Calculated properties

C3H9ClSi in P21/m, under 1 GPa; BLYP+D3; calculated band gap 6.29 eV
Sr4ZnCdSi4O2S12 in P-4, [100] axis strained uniaxially by +3%; DFT-PBEsol; calculated band gap 3.03 eV
SrZnAsH in R-3m, on the lattice of CaZnAsH; hybrid DFT (HSE06); calculated band gap 1.32 eV
Y2ScAlO6 in C2/m; hybrid DFT (HSE06); calculated band gap 5.89 eV
YNi4Cd in F-43m, ε_biax = +1% in the (001) plane, all other strains zero; DFT (r2SCAN); calculated band gap 0.00 eV
Ba2AlSnAs in P21/m; hybrid DFT (HSE06); calculated band gap 0.47 eV
LiCdInSe3 in Cm, +3% biaxial strain in the (010) plane; DFT-PBEsol; calculated band gap 0.89 eV
Ir2B3 in P63/mmc; DFT-PBEsol; calculated band gap 0.00 eV
B-Ta2O5, +1.5% biaxial strain parallel to (001); DFT (r2SCAN); calculated band gap 3.51 eV; vs observed: unstrained Ta2O5 (phase not stated): band gap 3.9 eV
C12H6N2O2S2 in P21/c, under 2 GPa; HSE06+D3(BJ); calculated band gap 1.50 eV
C18H12N4 in P-1, under 1.5 GPa; DD-r2SCANH; calculated band gap 2.69 eV
ScGe2 in Cmcm; TM; calculated band gap 0.00 eV; vs observed: band gap 0 eV (a metal, no gap)